Q: What does DFT-r2SCAN give for CuIn5O8 in F-43m, No. 216 (uniaxial strain ∥ [001]: +0.5%)?
A: The density is 6.771 g/cm³, the mean distance to the nearest neighbour is 2.127 Å, the shortest distance from Cu to its first shell of neighbours is 2.102 Å, the longest distance from Cu to its first shell of neighbours is 2.102 Å and the mean transverse strain is -0.191 %.

Q: What does DFT-PBEsol give for Sc4GaN5 in R-3m?
A: The density is 4.920 g/cm³, the mean distance to the nearest neighbour is 2.203 Å, the lattice constant a is 3.138 Å, the lattice constant c is 37.94 Å and the mean distance from the Ga site to its 6 nearest neighbours is 2.162 Å.

Task: estimate the DFT-r2SCAN result for NiSb (nickel monoantimonide) in F-43m, No. 216.
Answer: density 6.638 g/cm³, mean distance to the nearest neighbour 2.447 Å, lattice constant a 5.652 Å and shortest distance from Ni to another atom 2.447 Å
Measurements on NiSb (P63/mmc) find a density of 8.75 g/cm³ (300 K).

Task: estimate the DFT-r2SCAN result for Ba2ZrTiO6 in Fm-3m.
Answer: density 6.150 g/cm³, mean distance to the nearest neighbour 2.183 Å, lattice constant a 8.196 Å and mean distance from the Ti site to its 6 nearest neighbours 1.990 Å

Task: estimate the r²SCAN+D3(BJ) result for Al2NP in P3m1, No. 156.
Answer: density 3.030 g/cm³, mean distance to the nearest neighbour 2.064 Å, lattice constant a 3.329 Å, lattice constant c 16.95 Å and mean distance from the Al site to its first shell of neighbours 2.104 Å

Task: estimate the DFT-PBE result for Ta2V2CN3 in P-6m2, No. 187.
Answer: density 10.68 g/cm³, mean distance to the nearest neighbour 2.132 Å, lattice constant a 3.019 Å, lattice constant c 10.21 Å and mean distance from the V site to its 6 nearest neighbours 2.106 Å

Task: estimate the DFT-PBE result for HfSiCSn in P3m1, No. 156.
Answer: density 7.369 g/cm³, mean distance to the nearest neighbour 2.140 Å, lattice constant a 3.348 Å, lattice constant c 7.832 Å and mean distance from the Hf site to its 4 nearest neighbours 2.859 Å

Q: What does DFT-PBE give for FeAl2O4 in Fd-3m (+1% uniaxial strain along [110])?
A: The density is 4.161 g/cm³, the mean distance to the nearest neighbour is 1.940 Å, the shortest distance from Al to its first shell of neighbours is 1.930 Å, the longest distance from Al to its first shell of neighbours is 1.945 Å and the mean transverse strain is -0.322 %.
As measured, unstrained FeAl2O4 (cubic, Fd-3m) has a density of 4.35 g/cm³ (theoretical (full) density).

Q: What does DFT-PBEsol give for InAlAsP in Pmm2, No. 25?
A: The density is 4.280 g/cm³, the mean distance to the nearest neighbour is 2.451 Å, the lattice constant a is 4.068 Å, the lattice constant b is 4.094 Å, the lattice constant c is 5.771 Å and the mean distance from the P site to its 4 nearest neighbours is 2.472 Å.

Task: estimate the rev-vdW-DF2 result for AgLaNCl in R3m, No. 160.
Answer: density 6.058 g/cm³, mean distance to the nearest neighbour 2.604 Å, lattice constant a 3.859 Å, lattice constant c 18.89 Å and mean distance from the La site to its 3 nearest neighbours 2.420 Å

Task: estimate the DFT-PBE result for Mg2InGaO5 in P63/mmc, No. 194.
Answer: density 4.758 g/cm³, mean distance to the nearest neighbour 1.996 Å, lattice constant a 3.376 Å, lattice constant c 22.15 Å and mean distance from the Mg site to its 4 nearest neighbours 2.006 Å

Q: What does DFT-PBEsol give for Fe3Pd5 in Pm?
A: The density is 10.67 g/cm³, the mean distance to the nearest neighbour is 2.573 Å, the lattice constant a is 4.641 Å, the lattice constant b is 2.705 Å, the lattice constant c is 8.848 Å and the β of the conventional cell is 101.5 °.

Task: estimate the DFT-PBEsol result for Ti6NiZn in Pm-3, No. 200.
Answer: density 5.706 g/cm³, mean distance to the nearest neighbour 2.495 Å, lattice constant a 4.928 Å and mean distance from the Ti site to its 14 nearest neighbours 2.864 Å

Q: What does DFT-PBE give for TiSiC2 in P-4m2, No. 115?
A: The density is 3.494 g/cm³, the mean distance to the nearest neighbour is 1.950 Å, the lattice constant a is 3.200 Å, the lattice constant c is 4.639 Å and the mean distance from the Ti site to its 4 nearest neighbours is 2.034 Å.

Q: What does DFT-PBEsol give for Sc3YIn2Ga3N9 in P31m?
A: The density is 6.474 g/cm³, the mean distance to the nearest neighbour is 2.177 Å, the lattice constant a is 5.505 Å, the lattice constant c is 7.708 Å and the mean distance from the Ga site to its 6 nearest neighbours is 2.177 Å.

Task: estimate the DFT-PBEsol result for Ni8CAs in P4/mmm, No. 123.
Answer: density 7.425 g/cm³, mean distance to the nearest neighbour 2.067 Å, lattice constant a 3.998 Å, lattice constant c 7.786 Å and mean distance from the As site to its 6 nearest neighbours 2.056 Å

Task: estimate the DFT-PBEsol result for Si4Ge2CSn in P3m1, No. 156 (ordered P3m1 structure with 23% unlike-atom pairs).
Answer: density 4.109 g/cm³ and mean distance to the nearest neighbour 2.241 Å

Q: What does PBE+D3(BJ) give for V2SbAsS6 in Cm, No. 8?
A: The density is 3.955 g/cm³, the mean distance to the nearest neighbour is 2.392 Å, the lattice constant a is 6.227 Å, the lattice constant b is 10.82 Å, the lattice constant c is 6.545 Å and the β of the conventional cell is 110.8 °.

Q: What does DFT-PBEsol give for IrNiSi2 in P4mm, No. 99?
A: The density is 10.13 g/cm³, the mean distance to the nearest neighbour is 2.355 Å, the lattice constant a is 3.204 Å, the lattice constant c is 4.902 Å and the mean distance from the Ir site to its 10 nearest neighbours is 2.598 Å.

Task: estimate the DFT-PBE result for monoclinic zirconium oxide.
Answer: density 5.675 g/cm³, mean distance to the nearest neighbour 2.094 Å, lattice constant a 5.190 Å, lattice constant b 5.242 Å, lattice constant c 5.379 Å and β of the conventional cell 99.69 °
Measurements on it find a density of 5.7 g/cm³ (baddeleyite, specific gravity) and a = 5.145, b = 5.208 Å (monoclinic (baddeleyite), on the paper's own axes).

Q: What does DFT-PBEsol give for TaSbO5 in Pm, No. 6?
A: The density is 6.609 g/cm³, the mean distance to the nearest neighbour is 1.920 Å, the lattice constant a is 3.862 Å, the lattice constant b is 3.826 Å, the lattice constant c is 6.738 Å and the β of the conventional cell is 105.0 °.

Task: estimate the DFT-PBEsol result for KAlTe2 in P3m1, No. 156.
Answer: density 3.487 g/cm³, mean distance to the nearest neighbour 2.725 Å, lattice constant a 4.404 Å, lattice constant c 9.108 Å and mean distance from the K site to its 4 nearest neighbours 3.300 Å

Task: estimate the DFT-PBE result for InAlCdO4 in R3m.
Answer: density 5.964 g/cm³, mean distance to the nearest neighbour 2.016 Å, lattice constant a 3.358 Å, lattice constant c 27.21 Å and mean distance from the Cd site to its 4 nearest neighbours 2.175 Å

Task: estimate the DFT-PBE result for ZrNiP in P-62m, No. 189.
Answer: density 6.964 g/cm³, mean distance to the nearest neighbour 2.464 Å, lattice constant a 6.303 Å, lattice constant c 3.760 Å and mean distance from the Ni site to its 12 nearest neighbours 2.722 Å

Q: What does DFT-PBEsol give for GaAlN2 in P3m1, No. 156 (ordered P3m1 structure with 17% unlike-atom pairs)?
A: The density is 4.736 g/cm³, the mean distance to the nearest neighbour is 1.913 Å, the lattice constant a is 3.149 Å and the lattice constant c is 15.28 Å.

Task: estimate the DFT-PBE result for MgCdW2O8 in P2, No. 3.
Answer: density 7.208 g/cm³, mean distance to the nearest neighbour 1.902 Å, lattice constant a 4.898 Å, lattice constant b 5.884 Å, lattice constant c 5.056 Å and β of the conventional cell 91.13 °

Q: What does DFT-PBE give for Mg3PAs in Cmme, No. 67?
A: The density is 2.597 g/cm³, the mean distance to the nearest neighbour is 2.624 Å, the lattice constant a is 8.528 Å, the lattice constant b is 8.769 Å, the lattice constant c is 6.115 Å and the mean distance from the Mg site to its first shell of neighbours is 2.752 Å.

Q: What does DFT-PBE give for LaAgOSe in P3m1?
A: The density is 5.915 g/cm³, the mean distance to the nearest neighbour is 2.482 Å, the lattice constant a is 4.247 Å, the lattice constant c is 6.143 Å and the mean distance from the Se site to its 3 nearest neighbours is 2.542 Å.

Q: What does DFT-PBE give for MgHgZn3Te5 in R3m?
A: The density is 5.510 g/cm³, the mean distance to the nearest neighbour is 2.710 Å, the lattice constant a is 4.477 Å, the lattice constant c is 55.15 Å and the mean distance from the Te site to its 4 nearest neighbours is 2.749 Å.

Task: estimate the DFT-PBE result for Hf3Ge2 in P63/mmc.
Answer: density 9.996 g/cm³, mean distance to the nearest neighbour 2.642 Å, lattice constant a 3.776 Å, lattice constant c 18.32 Å and mean distance from the Ge site to its 6 nearest neighbours 2.663 Å

Q: What does DFT-PBEsol give for Ni7Al2Pb2 in P-6m2, No. 187?
A: The density is 9.732 g/cm³, the mean distance to the nearest neighbour is 2.414 Å, the lattice constant a is 4.177 Å, the lattice constant c is 9.928 Å and the mean distance from the Pb site to its 10 nearest neighbours is 2.656 Å.

Q: What does DFT-PBE give for RhCo3 in P-6m2, No. 187?
A: The density is 9.747 g/cm³, the mean distance to the nearest neighbour is 2.499 Å, the lattice constant a is 2.592 Å, the lattice constant c is 8.187 Å and the mean distance from the Rh site to its 12 nearest neighbours is 2.599 Å.